At the r2SCAN level, Ta2NbPt3Al6 in Cmmm shows an E_form of -0.66 eV/atom. According to PBEsol, In6PBi4Sb in P3m1 has an E_form of 0.05 eV/atom. At the PBEsol level, RbTaO3 in Cmmm shows an E_form of -2.67 eV/atom. According to LDA, RbLiZnO2 in P3m1 (remark: doubtful: it includes the strain energy of another functional's geometry) has an E_form of -1.69 eV/atom. At the OFR2 level, ScTaN2 in R3m shows an E_form of -1.79 eV/atom. According to PBEsol, Ca3AuSn2 in P4/mmm has an E_form of -0.71 eV/atom. At the LDA level, ZnSiO3 in R3c shows an E_form of -2.42 eV/atom. In the lab, ZnSiO3 (phase not stated) shows a formation enthalpy of -294.6 kcal/mol (298 K). At the PBEsol level, Ca4Zn4SiGe3 in Imm2 shows an E_form of -0.54 eV/atom. At the optB88-vdW level, Mg2AuCu in P4/mmm shows an E_form of -0.38 eV/atom. According to rev-vdW-DF2, Pb4SnTe5 in R-3m has an E_form of -0.40 eV/atom. According to BEEF-vdW, CdNbIr2 in P4/mmm has an E_form of -0.27 eV/atom. According to SevenNet-0 (machine-learned potential), Gd3GaO6 in Cm has an E_form of -2.96 eV/atom. According to r2SCAN, ZnCd3Te3Se in R3m has an E_form of -0.60 eV/atom. At the PET-MAD-S 1.6 (machine-learned potential) level, Be2Hg2STe3 in Pmm2 shows an E_form of -0.34 eV/atom. At the HSE06 level, Pb2GeSi7 in R3m (remark: doubtful: it includes the strain energy of another functional's geometry) shows an E_form of 0.27 eV/atom. At the r2SCAN+rVV10 level, Co2FeZn in P4/mmm (remark: doubtful: it includes the strain energy of another functional's geometry) shows an E_form of -0.05 eV/atom. According to PET-MAD-S 1.6+D3(BJ) (machine-learned potential), Hf2S4BrCl3 in P1 has an E_form of -1.64 eV/atom. According to r2SCAN, ZrTiNiSi3 in Amm2 has an E_form of -0.52 eV/atom. At the r2SCAN level, LaAuSe2 in C2/m shows an E_form of -1.40 eV/atom. At the PET-MAD-S 1.6 (machine-learned potential) level, LiMgPtSb in F-43m shows an E_form of -0.66 eV/atom. According to BLYP, Mg4STe3 in R3m (remark: doubtful: it includes the strain energy of another functional's geometry) has an E_form of -1.15 eV/atom. At the r2SCAN+SOC level, Ta2MoGa in P4/mmm shows an E_form of -0.21 eV/atom. According to PBEsol, Ba3CaAg4Sn4 in C2 has an E_form of -0.55 eV/atom. According to HSE06, Sr2SiO4 in Fddd has an E_form of -3.09 eV/atom. When Sr2SiO4 (orthorhombic, Pnma) is measured, the formation enthalpy is -2305 kJ/mol (298 K). At the HSE06 level, NaLa2FeO6 in R-3 shows an E_form of -2.43 eV/atom. According to PBEsol, HfNbVN3 in P312 has an E_form of -1.23 eV/atom. At the HSE06 level, TiMoRu in P4/nmm shows an E_form of -0.32 eV/atom. At the LDA level, TiAuAg2 in I4/mmm (remark: doubtful: it includes the strain energy of another functional's geometry) shows an E_form of -0.10 eV/atom. At the RPA@r2SCAN level, CuPd in P-6m2 shows an E_form of -0.11 eV/atom. Experimentally, CuPd (Pm-3m) has a formation enthalpy of -25.3 kJ/mol. According to WC, AuNiO2 in R-3m has an E_form of -0.62 eV/atom. According to HSE06, La2InAl in Fm-3m (remark: doubtful: it includes the strain energy of another functional's geometry) has an E_form of -0.52 eV/atom. According to TM, ScPt2Zn3 in P6/mmm has an E_form of -0.62 eV/atom.